Computed values

Formula, Symmetry, System, Method, Result, measured
cubic Pd2AgCu, "Fm-3m, #225", -, PBEsol, a 6.130 Å; theoretical density 11.08 g cm⁻³; mean nearest-neighbour distance 2.654 Å, -
monoclinic VP2O7, "P2_1, #4", -1.2% biaxial strain in the (100) plane, PBE, a 4.890 Å; b-axis length 8.013 Å; c-axis lattice parameter 6.802 Å; theoretical density 2.901 g cm⁻³; mean nearest-neighbour distance 1.571 Å; shortest P–X distance (X in the first shell) 1.518 Å, "VP2O7 (P21): a = 4.772, b = 7.871, c = 6.862 Å (powder, diffraction, on the paper's own axes)"
corundum-type lutetium sulfide, -, +2% uniaxial strain along [11-20], PBEsol, a 6.661 Å; c-axis lattice parameter 17.90 Å; theoretical density 6.374 g cm⁻³; mean nearest-neighbour distance 2.631 Å; shortest Lu–X distance (X in the first shell) 2.630 Å; maximum first-shell bond length around lutetium 2.707 Å, "unstrained Lu2S3 (corundum, R-3c): density 6.26 g/cm³; unstrained Lu2S3 (ε, Al2O3 structure, R-3c): a = 6.722, c = 18.16 Å"
cubic mercury telluride, "F-43m, #216", -, PBE, a 6.644 Å; theoretical density 7.432 g cm⁻³; mean nearest-neighbour distance 2.877 Å; shortest Hg–X distance (X in the first shell) 2.877 Å; maximum first-shell bond length around mercury 2.877 Å, "a = 6.46 Å (coloradoite, cubic), density 8.04 g/cm³ (coloradoite)"
Y2GeSiO7, Cm, +0.75% uniaxial strain along [001], PBE, a 6.969 Å; b-axis length 9.123 Å; c-axis lattice parameter 4.930 Å; theoretical density 4.234 g cm⁻³; mean nearest-neighbour distance 1.796 Å; shortest Si–X distance (X in the first shell) 1.646 Å, -
Rh2O3(II)-type indium oxide, -, +0.5% biaxial strain in the (001) plane, r²SCAN, a 8.031 Å; b-axis length 5.555 Å; c-axis lattice parameter 5.597 Å; theoretical density 7.386 g cm⁻³; mean nearest-neighbour distance 2.148 Å; shortest In–X distance (X in the first shell) 2.139 Å, "In2O3 (Pbcn): a = 7.929, b = 5.482, c = 5.59 Å (powder, on the paper's own axes); unstrained In2O3 (Ia-3): density 7.08 g/cm³ (298 K)"
cubic cadmium selenide, "F-43m, #216", at 6 GPa, PBEsol, a 5.905 Å; theoretical density 6.175 g cm⁻³; mean nearest-neighbour distance 2.557 Å; shortest Se–X distance (X in the first shell) 2.557 Å; maximum first-shell bond length around selenium 2.557 Å; dilatation ΔV/V -8.819 %, "CdSe (zinc blende, F-43m) at ambient pressure: density 5.66 g/cm³; CdSe (β (cubic), F-43m) at ambient pressure: a = 6.05 Å"
hexagonal lithium indium oxide, "P-6m2, #187", "at 4 GPa, started as P3m1", PBE, a 3.682 Å; c-axis lattice parameter 4.198 Å; theoretical density 5.181 g cm⁻³; mean nearest-neighbour distance 2.099 Å; minimum distance from In to any other atom 2.099 Å, -
tetragonal tungsten trioxide, "P4/ncc, #130", +1.5% uniaxial strain along [110], PBEsol, a 5.337 Å; c-axis lattice parameter 7.805 Å; theoretical density 6.927 g cm⁻³; mean nearest-neighbour distance 1.841 Å; shortest O–X distance (X in the first shell) 1.776 Å; maximum first-shell bond length around oxygen 1.911 Å, "unstrained WO3 (P21/c): density 7.16 g/cm³ (crystalline, approximate); unstrained WO3 (P4/ncc): a = 5.288, c = 7.863 Å (diffraction)"
orthorhombic SiGe, "Iba2, #45", +2.4% biaxial strain in the (001) plane, PBEsol, a 6.931 Å; b-axis length 6.933 Å; c-axis lattice parameter 6.683 Å; theoretical density 4.166 g cm⁻³; mean nearest-neighbour distance 2.408 Å; shortest Si–X distance (X in the first shell) 2.408 Å, -
nitratine (sodium nitrate), -, -, r²SCAN, a 5.066 Å; c-axis lattice parameter 16.25 Å; theoretical density 2.345 g cm⁻³; mean nearest-neighbour distance 1.480 Å; shortest Na–X distance (X in the first shell) 2.365 Å; maximum first-shell bond length around sodium 2.365 Å, "a = 5.07, c = 16.82 Å (calcite type, 298 K), density 2260 kg/m³, or 2.26 g/cm³ (solid)"
trigonal Ge5Si3, "P3m1, #156", +1% biaxial strain in the (0001) plane, PBE, a 4.025 Å; c-axis lattice parameter 13.04 Å; theoretical density 4.059 g cm⁻³; mean nearest-neighbour distance 2.448 Å; shortest Ge–X distance (X in the first shell) 2.428 Å; maximum first-shell bond length around germanium 2.488 Å, -
BaFe2Al2, C2/c, -, PBE, a 11.33 Å; b-axis length 6.548 Å; c-axis lattice parameter 7.553 Å; angle between the a and c axes of the conventional cell 130.7 degrees, -
orthorhombic RuNbO4, "Cmmm, #65", +2% biaxial strain in the (001) plane, PBEsol, a 6.627 Å; b-axis length 6.731 Å; c-axis lattice parameter 3.001 Å; theoretical density 6.401 g cm⁻³; mean nearest-neighbour distance 1.998 Å; shortest Nb–X distance (X in the first shell) 1.990 Å, -
orthorhombic NaLi2VF8, "Cmcm, #63", -, PBE+U, a 7.075 Å; b-axis length 13.81 Å; c-axis lattice parameter 6.685 Å, -
Al3As2Sb, P3m1, +1.5% uniaxial strain along [1-100], PBEsol, a 4.161 Å; c-axis lattice parameter 20.33 Å; theoretical density 3.880 g cm⁻³; mean nearest-neighbour distance 2.507 Å; shortest As–X distance (X in the first shell) 2.471 Å; maximum first-shell bond length around arsenic 2.521 Å, -
hcp Y, P63/mmc, at 6 GPa, PBEsol, a 3.439 Å; c-axis lattice parameter 5.403 Å; theoretical density 5.335 g cm⁻³; mean nearest-neighbour distance 3.353 Å; shortest Y–X distance (X in the first shell) 3.353 Å; maximum first-shell bond length around yttrium 3.439 Å, "Y (P63/mmc) at ambient pressure: a = 3.65, c = 5.73 Å (293 K), density 4.472 g/cm³ (293 K)"
rhombohedral K2ClBr, "R-3m, #166", +1.5% biaxial strain in the (0001) plane, PBEsol, a 4.571 Å; c-axis lattice parameter 21.75 Å; theoretical density 2.450 g cm⁻³; mean nearest-neighbour distance 3.177 Å; shortest Br–X distance (X in the first shell) 3.253 Å; maximum first-shell bond length around bromine 3.253 Å, -
tetragonal zirconium silicate, "I4_1/amd, #141", -, PBE, a 6.677 Å; c-axis lattice parameter 6.030 Å; theoretical density 4.529 g cm⁻³; mean nearest-neighbour distance 1.725 Å; shortest O–X distance (X in the first shell) 1.640 Å; maximum first-shell bond length around oxygen 1.640 Å, "a = 6.607, c = 5.982 Å (zircon), density 4.6 g/cm³ (zircon, pycnometry)"
orthorhombic Ta2VC3, "Immm, #71", -2.4% biaxial strain in the (100) plane, PBEsol, a 3.130 Å; b-axis length 4.261 Å; c-axis lattice parameter 9.010 Å; theoretical density 12.40 g cm⁻³; mean nearest-neighbour distance 2.131 Å; shortest C–X distance (X in the first shell) 2.130 Å, -
rock-salt barium selenide, -, +2.4% uniaxial strain along [111], PBEsol, a 6.568 Å; theoretical density 5.074 g cm⁻³; mean nearest-neighbour distance 3.284 Å; shortest Ba–X distance (X in the first shell) 3.284 Å; maximum first-shell bond length around barium 3.284 Å; average transverse strain -0.772 %, "unstrained BaSe (Fm-3m): density 4.937 g/cm³; unstrained BaSe (cubic, Fm-3m): a = 6.6 Å (298 K)"
monoclinic BaBiO3, C2/m, +2.4% biaxial strain in the (010) plane, r²SCAN, a 10.91 Å; b-axis length 6.041 Å; c-axis lattice parameter 6.363 Å; theoretical density 7.657 g cm⁻³; mean nearest-neighbour distance 2.288 Å; shortest O–X distance (X in the first shell) 2.138 Å, "BaBiO3 (perovskite, C2/m): a = 4.354 Å (pseudo-cubic cell parameter of monoclinic crystal, powder x-ray diffraction, on the paper's own axes); unstrained BaBiO3 (orthorhombic): density 7.88 g/cm³"
Si5Ge4Sn, R3m, at 2 GPa, r²SCAN, a 3.948 Å; c-axis lattice parameter 48.65 Å; theoretical density 4.169 g cm⁻³; mean nearest-neighbour distance 2.397 Å; shortest Ge–X distance (X in the first shell) 2.380 Å; maximum first-shell bond length around germanium 2.522 Å, -
Sr2TiNbO6, P4/mmm, -3% biaxial strain in the (001) plane, PBE, a 3.887 Å; c-axis lattice parameter 8.157 Å; theoretical density 5.551 g cm⁻³; mean nearest-neighbour distance 2.117 Å; shortest Sr–X distance (X in the first shell) 2.723 Å; maximum first-shell bond length around strontium 2.914 Å, -
Bi2Te3-type indium(III) telluride, -, +1.2% biaxial strain in the (0001) plane, PBE+D3(BJ), a 4.337 Å; c-axis lattice parameter 27.90 Å; theoretical density 6.712 g cm⁻³; mean nearest-neighbour distance 2.964 Å; shortest Te–X distance (X in the first shell) 2.920 Å; maximum first-shell bond length around tellurium 3.144 Å, "In2Te3 (tetradymite type, R-3m): a = 4.27, c = 29.65 Å (high-pressure phase); unstrained In2Te3 (F-43m): density 5.75 g/cm³"
LiSbO2, P4mm, -, PBE+D3(BJ), a 3.797 Å; c-axis lattice parameter 3.847 Å; theoretical density 4.812 g cm⁻³; mean nearest-neighbour distance 1.993 Å, -
TiFeO4, C222, -1.5% uniaxial strain along [110], PBEsol, a 5.246 Å; b-axis length 9.560 Å; c-axis lattice parameter 5.139 Å; theoretical density 4.322 g cm⁻³; mean nearest-neighbour distance 1.883 Å; shortest Ti–X distance (X in the first shell) 1.904 Å, -
tetragonal LaFeSi, "P4/nmm, #129", -, PBEsol, a 4.046 Å; c-axis lattice parameter 7.021 Å; theoretical density 6.439 g cm⁻³; mean nearest-neighbour distance 2.530 Å; shortest Si–X distance (X in the first shell) 2.303 Å; maximum first-shell bond length around silicon 2.303 Å, "a = 4.062, c = 7.179 Å (PbFCl type)"
orthorhombic CdMnTe2, "Cmmm, #65", -2% biaxial strain in the (100) plane, PBE, a 8.257 Å; b-axis length 11.72 Å; c-axis lattice parameter 4.277 Å; theoretical density 6.779 g cm⁻³; mean nearest-neighbour distance 2.925 Å, -
TiTaSi4, F222, at 12 GPa, PBE, a 4.711 Å; b-axis length 8.106 Å; c-axis lattice parameter 8.492 Å; theoretical density 6.988 g cm⁻³; mean nearest-neighbour distance 2.505 Å; shortest Ti–X distance (X in the first shell) 2.531 Å, -
orthorhombic HfZr2Nb2N5, "Immm, #71", +2% biaxial strain in the (001) plane, PBEsol, a 3.211 Å; b-axis length 4.566 Å; c-axis lattice parameter 15.60 Å; theoretical density 8.958 g cm⁻³; mean nearest-neighbour distance 2.222 Å; shortest Nb–X distance (X in the first shell) 2.196 Å, -
Cu2NiSe3, P-6m2, at 4.5 GPa, PBE, a 3.930 Å; c-axis lattice parameter 16.94 Å; theoretical density 6.195 g cm⁻³; mean nearest-neighbour distance 2.326 Å; shortest Se–X distance (X in the first shell) 2.269 Å; maximum first-shell bond length around selenium 2.434 Å, -